Calculated properties

| Crystal | Symmetry | Theory | Cell volume per atom [Å³/atom] | observed |
|---|---|---|---|---|
| rhombohedral RbLuSe2 | R-3m, rhombohedral | r2SCAN+rVV10 | 29.1 | volume 29.06 Å³/atom (153 K, diffraction) |
| tetragonal K2Mn2OSe2 | I4/mmm, tetragonal | r2SCAN+rVV10 | 21.1 | - |
| tetragonal Mg4Pd3Bi | P4/mmm, tetragonal | r2SCAN | 17.9 | - |
| NaI | Fm-3m | PBE | 34.9 | volume 33.90 Å³/atom (diffraction) |
| hexagonal Zr6FeIn2 | P-62m, hexagonal | PBEsol | 20.8 | - |
| cubic ScTiNi2 | Fm-3m, cubic | r2SCAN | 14.4 | - |
| monoclinic Ce2Mo2C3 | C2/m, monoclinic | r2SCAN | 15.2 | - |
| rock-salt BaSe | - | HSEsol | 35.4 | volume 35.94 Å³/atom (diffraction) |